Computed values

Crystal & Space group & Case & Functional & Remark & Result & experiment \\
\hline
Pd2Au & Immm, #71 & shear strain of +4.5% between the [100] and [010] directions & PBE & - & density of states within about 0.2 eV of the Fermi level 1.372 states/eV per atom; energy relative to the unstrained cell 7.075 meV/atom; shear stress 3.110 GPa & - \\
Ba2HfZrO6 & P4/mmm & on the lattice of Pb2HfZrO6 & LAK & doubtful & hole mass (harmonic mean over directions) 1.257 m_e & - \\
Ca3CoSi2O8 & C2/c, #15 & - & PBE+U & - & largest spin moment on one atom 2.750 μB & - \\
As2Sb2S3Te2Se & - & two-dimensional (2D) nanosheet & PBEsol & - & mean electron effective mass 0.25 m_e & - \\
PbLi2Sn & Fm-3m, #225 & - & HSE06 & - & computed band gap 0.00 eV & - \\
Hf2ZrC3 & I4/mmm & on the lattice of Hf2TiC3 & PET-OMat-S (machine-learned potential) & - & lowest optical phonon at the zone centre (negative if imaginary) 139.8 cm⁻¹ & - \\
LuIn3O6 & R3 & - & WC & - & computed band gap 1.67 eV & - \\
perovskite NaSbO3 & Pnma & - & HSE06@PBE & - & computed smallest direct gap 2.806 eV & NaSbO3 (ilmenite, R-3): band gap 3.6 eV \\
Sc7InN8 & C2/m & +1% biaxial strain in the (010) plane, other dimensions held & PBE & - & computed band gap 0.48 eV & - \\
Sr2Ru2N3F3 & Fmm2, #42 & - & AM05 & - & density of states within about 0.2 eV of the Fermi level 0.192 states/eV per atom & - \\
lithium manganese phosphate & Pnma, #62 & - & r2SCAN & not the ground state & largest spin moment on one atom 4.574 μB & ordered moment 4.29 μB (olivine, for Mn) \\
NbWSe4 & P-6m2, #187 & - & GFN1-xTB (tight binding) & - & volume 18.3 Å³/atom & - \\